TiNbCl6 (Fm-3m) (at 2 GPa) was studied in WC, where its theoretical band gap equals 0.00 eV.

In experiments on Zn0.6Mg0.4O (alloy, wurtzite, P63mc), the optical gap is 4.35 eV (film, 298 K, approximate, excitonic absorption edge, barrier layers, optical transmittance). Mg2Zn3O5 (Cm) (uniaxially strained by +0.5% along [100]) was studied in mBJ, where its theoretical band gap equals 3.40 eV.

Ti8Si5Ge3 (Pm) (+1% biaxial strain parallel to (001)) was studied in DFT-PBEsol, where its longest distance from Si to its first shell of neighbours equals 3.067 Å and its strain normal to the (001) plane equals -1.466 %.

Within DFT-PBE, Mg3Zn3P4 (P-43m) is found to have a volume of 19.9 Å³/atom.

Within DFT-PBE, Tl3AsSe2S (Cm) (uniaxially strained by -0.8% along [001]) is found to have a hole mass (harmonic mean over directions) of 0.451 m_e, an energy relative to the unstrained cell of 0.115 meV/atom and a uniaxial stress, positive in tension of -0.146 GPa.

Within DFT-PBEsol, MgZn2-type ThMn2 (sheared by +3% between the [0001] and [1-100] axes) is found to have a net magnetic moment of 0.92 μB/atom.

Within PBE0, Sn3SiGe4 (P3m1) (-3.6% biaxial strain parallel to (11-20)) (remark: doubtful: the step to a band edge, which was taken from another method's bands, may not hold here) is found to have a theoretical band gap of 0.00 eV.

Within DFT (r2SCAN), CdZrO3 (R3c) is found to have a volume of 13.0 Å³/atom.

Within DFT-PBEsol, GaAl2As3 (P3m1) (at the lattice parameters of GaAl2P3) is found to have a static dielectric constant of 11.5.

WMo (Cmmm) (+1.5% biaxial strain parallel to (010)) was studied in PW91, where its density of states within about 0.2 eV of the Fermi level equals 0.563 states/eV per atom, its mean Fermi velocity equals 7.511 10⁵ m/s and its mean in-plane stress, positive in tension equals 6.451 GPa.

Within DFT (LDA), TiPtSe4 (P-3m1) is found to have a density of states within about 0.2 eV of the Fermi level of 0.303 states/eV per atom.

Within DFT-PBE, L12 PtNi3 (Pm-3m) is found to have an elastic Debye temperature of 387.7 K.

Within DFT-PBE, AlSc3O6 (R3) (+3% uniaxial strain along [0001]) is found to have a lattice constant a of 5.198 Å, a lattice constant c of 14.39 Å, a density of 3.815 g/cm³, a mean distance to the nearest neighbour of 2.000 Å, a shortest distance from Sc to its first shell of neighbours of 2.043 Å and a longest distance from Sc to its first shell of neighbours of 2.251 Å.

SrCd2F6 (P-3m1) was studied in HSE06@PBE, where its theoretical smallest direct gap equals 6.212 eV.

LaYAl2O6 (R32) (+2% strain along [0001], no Poisson relaxation) was studied in DFT-PBE, where its energy relative to the unstrained cell equals 4.516 meV/atom and its uniaxial stress, positive in tension equals 6.725 GPa.

Within DFT-PBE, Ruddlesden-Popper Ba3Zr2S7 (I4/mmm) is found to have a hole mass (harmonic mean over directions) of 0.818 m_e.

Within DFT (LDA), Co3Cu2 (P-3m1) is found to have a theoretical band gap of 0.00 eV.

BePbSTe (R3m) was studied in rev-vdW-DF2, where its volume equals 23.1 Å³/atom.

TaWCo6 (P-6m2) (-0.75% biaxial strain parallel to (0001)) was studied in MACE-MPA-0 (machine-learned potential), where its energy relative to the unstrained cell equals 2.011 meV/atom and its mean in-plane stress, positive in tension equals -3.642 GPa.

Ni2Al (P-3m1) ((11-20) plane strained biaxially by +2%, remaining dimensions unchanged) was studied in PET-OMAD-S (machine-learned potential), where its energy relative to the unstrained cell equals 10.66 meV/atom and its mean in-plane stress, positive in tension equals 7.249 GPa.

Zr2N2O (I4/mmm) was studied in SevenNet-0 (machine-learned potential), where its shear modulus (Hill average) equals 27.45 GPa, its Young's modulus (Hill average) equals 77.01 GPa, its highest zone-centre vibration of the computed cell equals 755.2 cm⁻¹, its Poisson's ratio (Hill average) equals 0.403, its longitudinal speed of sound in a polycrystal equals 6.396 km/s and its transverse speed of sound in a polycrystal equals 2.583 km/s.

Within DFT (r2SCAN), GaAlAsP (Cm) (uniaxially strained by -1.5% along [100]) is found to have a mean electron effective mass of 0.39 m_e.

Within rev-vdW-DF2, a sheet of GeSb2Se4 (+2.4% biaxial strain in its plane) (remark: doubtful) is found to have a work function of 5.23 eV.

When unstrained BN (P-6m2) is measured, the optical gap is 6.04 eV (deep-UV cryogenic micro-photoluminescence of the exciton). BN (P-6m2) (-3% uniaxial strain along [11-20]) was studied in DFT (LDA), where its theoretical band gap equals 4.18 eV.